Cs4Cu3NiAs4 (P1) by PBEsol → calculated band gap 0.0 eV
BaPtSi3 (I4mm), (100) surface, 4.4 Å film by r²SCAN → calculated band gap 0.0 eV [experiment: bulk BaPtSi3 (I4mm): band gap 0 eV (a metal, no gap)]
Ag$_3$CsSe$_2$ (No. 12) by r²SCAN → calculated band gap 0.5 eV
CuAuBa$_2$, (11$\bar{2}$0)-oriented slab, ≈9-Å-thick layer by HSE06 → calculated band gap 0.0 eV